Task: estimate the SevenNet-l3i5 (machine-learned potential) result for CoNi2Si (Fm-3m).
Answer: volume 10.5 Å³ per atom

Q: What does PET-MAD-S 1.6 (machine-learned potential) give for Nb2GeSn (P-6m2, hexagonal)?
A: The volume is 19.0 Å³ per atom.

Task: estimate the MACE-MPA-0 (machine-learned potential) result for TiSn (P6_3mc, hexagonal).
Answer: volume 24.1 Å³ per atom

Q: What does MACE-MPA-0 (machine-learned potential) give for Mg2HgZnO4 (P4mm, tetragonal)?
A: The volume is 11.8 Å³ per atom.

Q: What does PBEsol give for Ge2STe (Pm, monoclinic)?
A: The volume is 24.0 Å³ per atom.

Task: estimate the PBEsol result for MnFe3 (Cmmm, orthorhombic).
Answer: volume 10.8 Å³ per atom

Q: What does PBE give for TaMnNiAl (F-43m, cubic)?
A: The volume is 13.4 Å³ per atom.

Q: What does LDA give for AlB3P4 (Imm2)?
A: The volume is 16.9 Å³ per atom.

Q: What does PBE give for Hf4CN (P2/c, monoclinic)?
A: The volume is 16.1 Å³ per atom.

Task: estimate the PBEsol result for ZrTaC2 (P4/mmm, tetragonal).
Answer: volume 11.7 Å³ per atom

Q: What does PBEsol give for Si5Ge2Sn3 (R3m, rhombohedral) ((0001) in-plane biaxial strain of -3%)?
A: The volume is 23.5 Å³ per atom.

Q: What does PBEsol give for Fe2Si3 (P-4c2) (+0.75% biaxial strain in the (001) plane)?
A: The volume is 11.8 Å³ per atom.

Q: What does PBE give for Cd2SSe (R3m, rhombohedral) ((0001) in-plane biaxial strain of +1.5%)?
A: The volume is 28.4 Å³ per atom.

Task: estimate the PBEsol result for In2SiF6 (Fm-3m).
Answer: volume 16.4 Å³ per atom

Task: estimate the PET-MAD-S 1.6 (machine-learned potential) result for Sr2TiSnO6 (I4/m, tetragonal) ((001) in-plane biaxial strain of +1%).
Answer: volume 12.8 Å³ per atom

Task: estimate the r2SCAN+rVV10 result for zinc tin nitride (P-6m2, hexagonal).
Answer: volume 14.6 Å³ per atom

Task: estimate the PBE result for AuAlSeTe (P3m1, trigonal) (under 2 GPa).
Answer: volume 27.7 Å³ per atom

Task: estimate the GFN1-xTB (tight binding) result for B4AsN3 (P-43m, cubic).
Answer: volume 7.7 Å³ per atom

Task: estimate the PBEsol result for Er (Fm-3m).
Answer: volume 30.3 Å³ per atom
As measured, Er (P63/mmc) has a volume of 30.64 Å³/atom (diffraction).

Task: estimate the TPSS result for AgAu3O2 (R-3m, rhombohedral) ((0001) in-plane biaxial strain of -0.75%).
Answer: volume 17.8 Å³ per atom

Q: What does PBE+D3(BJ) give for TaW2MoS8 (P-6m2, hexagonal)?
A: The volume is 17.7 Å³ per atom.

Task: estimate the PET-OMAD-S+D3(BJ) (machine-learned potential) result for Ge5SiN8 (I-4) (-4.5% biaxial strain in the (100) plane).
Answer: volume 10.4 Å³ per atom

Task: estimate the PBEsol result for In2GaAlSb4 (R3m, rhombohedral).
Answer: volume 31.8 Å³ per atom

Task: estimate the MACE-MPA-0 (machine-learned potential) result for Mn2Co3Pd3 (P-4m2, tetragonal).
Answer: volume 13.5 Å³ per atom

Q: What does WC give for CaMg4Y (P-6m2, hexagonal) ((0001) in-plane biaxial strain of +1.6%)?
A: The volume is 26.8 Å³ per atom.

Q: What does PBE give for ZrTiNiSi3 (Amm2)?
A: The volume is 15.3 Å³ per atom.

Task: estimate the revPBE result for PdNiGeSi (Pmn2_1, orthorhombic) ((100) in-plane biaxial strain of +1%).
Answer: volume 14.7 Å³ per atom

Task: estimate the PET-MAD-S 1.6 (machine-learned potential) result for ScPb2SbO6 (Imm2, orthorhombic).
Answer: volume 13.6 Å³ per atom

Task: estimate the PBE result for PdCo5 (P-6m2, hexagonal) ((11-20) in-plane biaxial strain of +2.4%).
Answer: volume 12.1 Å³ per atom

Task: estimate the SevenNet-0 (machine-learned potential) result for SnTa3CGe3 (Cm) (remark: doubtful: it relaxed to a cell whose proportions differ from the given one's by over 8%).
Answer: volume 17.2 Å³ per atom

Q: What does PBEsol give for CrMoN2 (P-3m1, trigonal) (under uniaxial strain of +1.5% in the [1-100] direction)?
A: The volume is 8.9 Å³ per atom.

Q: What does SevenNet-0 (machine-learned potential) give for Ti4WCN4 (Imm2, orthorhombic)?
A: The volume is 9.8 Å³ per atom.